Simulation summary

| crystal | space group | case | functional | remark | result | measured |
|---|---|---|---|---|---|---|
| HgSiF6 | R-3 | (01-12) surface | r2SCAN+rVV10 | - | surface energy γ 0.42 J/m2 | - |
| Ni2PdSe2 | I4/mmm | - | r2SCAN meta-GGA | - | G-modulus 41 GPa; modulus of elasticity 110 GPa | - |
| alpha-Li3BN2 | - | - | r2SCAN meta-GGA | - | atomic volume 9.3 Å³ per atom | volume = 9.45 Å³/atom (diffraction) |
| TiFeB3 | Cmcm | - | r2SCAN meta-GGA | - | max. atomic moment 2.15 Bohr magnetons; magnetisation μ0M 0.00 T; abs((N_↑ − N_↓)/(N_↑ + N_↓)) at EF 0.00 %; energetic preference for ferromagnetism over the lowest-lying alternative ordering -50 meV per magnetic atom | - |
| (1 1 2)-oriented LuCu2Si2 surface | I4/mmm | sites: 1 | RPA, on RPBE's structures | - | ΔE_H* (RPA) -0.53 eV | - |
| ordered Mg0.75Zn0.25O | Pm-3m | - | HSE06 with spin-orbit coupling where it matters, at 300 K | - | electron density-of-states effective mass (HSE06) 0.30 m₀ | - |
| SrIn3 | P63/mmc | - | r2SCAN meta-GGA | - | enthalpy of formation -0.43 eV/atom | - |
| Ba2FeUO6 | I4/mmm | - | r2SCAN+U | - | enthalpy of formation -3.09 eV/atom | - |
| (1 1 0)-oriented B2 GdZn surface | - | - | r2SCAN meta-GGA | on (110), nearest to Gd and Zn | dissociation barrier of adsorbed H2O (r2SCAN) 0.26 eV; final-state energy for H2O dissociation onto adjacent sites (r2SCAN) -2.37 eV; transition-state (TS) energy for H2O splitting at the r2SCAN level -0.528 eV | - |
| (21-31)-oriented Hf3Nb2Ga3 surface | P63/mcm | - | r2SCAN meta-GGA | - | surface energy γ 2.31 J/m2 | - |
| BiCuPdS3 | P212121 | - | the study of doping limits (r2SCAN+rVV10, against HSE06's band edges) | - | depth of the n-type pinning level below the bottom of the conduction band -0.20 eV; p-type doping limit above the VBM -0.28 eV; max(n-type doping limit below CBM, p-type doping limit above VBM) -0.20 eV | - |
| Cd4BeS5 | I-4 | - | HSE06 hybrid DFT | - | calculated energy band gap 2.64 eV | - |
| ScZr4N4 | I4/m | - | RPBE | - | adsorption energy of CO calculated with the RPBE functional -3.147 eV | - |
| Sr2Cd6Sn3 | P-62m | - | r2SCAN+rVV10 | - | K0 48 GPa | - |
| polar orthorhombic ZrO2 | - | substitutional Nb on the Zr site | the study of a defect in HSE06 (with r2SCAN's lattice and size correction) | - | HSE06 defect acceptor level above the VBM 4.25 eV; deepest defect level from the nearest band edge (HSE06) 1.81 eV; HSE06 donor transition level of the dopant below the conduction-band minimum 1.81 eV | - |
| Na2CuO2 | Immm | - | r2SCAN meta-GGA | - | atomic volume 12.9 Å³ per atom | - |
| CsAs2Te4 | P1 | - | r2SCAN meta-GGA | - | atomic volume 40.0 Å³ per atom | - |
| Mn3Al10 | P63/mmc | - | r2SCAN meta-GGA | - | density 3.76 g/cc; signed distance to the hull of all other phases (positive above) -10 meV/atom; crystal binding energy relative to isolated atoms 3.73 eV/atom; electronic density of states at the Fermi level N(EF) 0.33 per eV per atom | density = 3.708 g/cm³ (X-ray) |
| Ir4Zn3Si | I4/mmm | - | r2SCAN meta-GGA | - | signed spin polarisation of the current (majority +, minority −) 0.00 %; lowest intraband plasma frequency over all polarization directions 6.32 eV; largest principal plasma frequency 6.72 eV; ρλ product 11.4 10⁻¹⁶ Ω m²; best-axis ρλ product 11.0 10⁻¹⁶ Ω m²; worst-axis ρλ product 12.2 10⁻¹⁶ Ω m² | - |
| Y2ZrO5 | C2/c | - | r2SCAN meta-GGA | - | density 5.30 g/cc; signed distance to the hull of all other phases (positive above) 85 meV/atom; crystal binding energy relative to isolated atoms 7.28 eV/atom | - |
| Zr2CoAl3 | R-3m | (01-12) surface | r2SCAN meta-GGA | - | surface energy γ 2.06 J/m2 | - |
| Sc4AsS2 | Cmcm | - | r2SCAN meta-GGA | - | magnetization M 0.00 Bohr magnetons per atom | - |
| (10-10)-oriented Hf2SnN MAX phase surface | - | - | r2SCAN meta-GGA | perhaps lowered by a distortion | surface energy γ 1.28 J/m2 | - |
| (1 1 0)-oriented Zr2Ni7 surface | C2/m | no spin | r2SCAN meta-GGA | - | surface energy γ 2.45 J/m2 | - |
| Sr2H2Te | I4/mmm | - | an estimate of Ce³⁺'s light (r2SCAN+U ΔSCF and a learned potential's force constants, scaled to measurement) | - | predicted energy of the 5d–4f luminescence of Ce³⁺ 1.99 eV | - |
| Ca3VN3 | Cmcm | - | r2SCAN meta-GGA | - | atomic volume 15.8 Å³ per atom | volume = 16.02 Å³/atom (diffraction) |
| SiAs | P63/mmc | - | r2SCAN+rVV10 | - | magnetization M 0.00 Bohr magnetons per atom | - |
| (1 1 3)-oriented Y2InSn3 surface | Amm2 | - | r2SCAN meta-GGA | - | surface energy γ 0.83 J/m2 | - |
| Hf4B3C2 | Cmcm | - | r2SCAN+rVV10 | - | enthalpy of formation -1.03 eV/atom | - |
| CuCo2O4 | Imma | double counting: following, kelvin: 600 | r2SCAN+DMFT at 600 K, paramagnetic | - | Eg (DMFT, paramagnetic) 2.1 eV; largest long-lived local moment along one axis in paramagnetic DMFT 2.78 Bohr magnetons; largest equal-time local moment ⟨m_z²⟩^(1/2) from dynamical mean-field theory (DMFT) 2.82 Bohr magnetons | CuCo2O4 (spinel, Fd-3m): optical gap = 1.38 eV (powder, direct transition, 32 nm crystallites, diffuse reflectance) |
| Cu15Te8 | P3m1 | - | r2SCAN+rVV10 | - | density 7.65 g/cc; signed distance to the hull of all other phases (positive above) 17 meV/atom; crystal binding energy relative to isolated atoms 3.62 eV/atom; electronic density of states at the Fermi level N(EF) 0.20 per eV per atom | - |
| ordered CuInSe1.5S0.5 | C2 | - | HSE06 hybrid DFT | - | calculated minimum direct energy gap 0.91 eV | CuInSe1.5S0.5 (alloy, I-42d): band gap = 1.0 eV (film, spray pyrolysis) |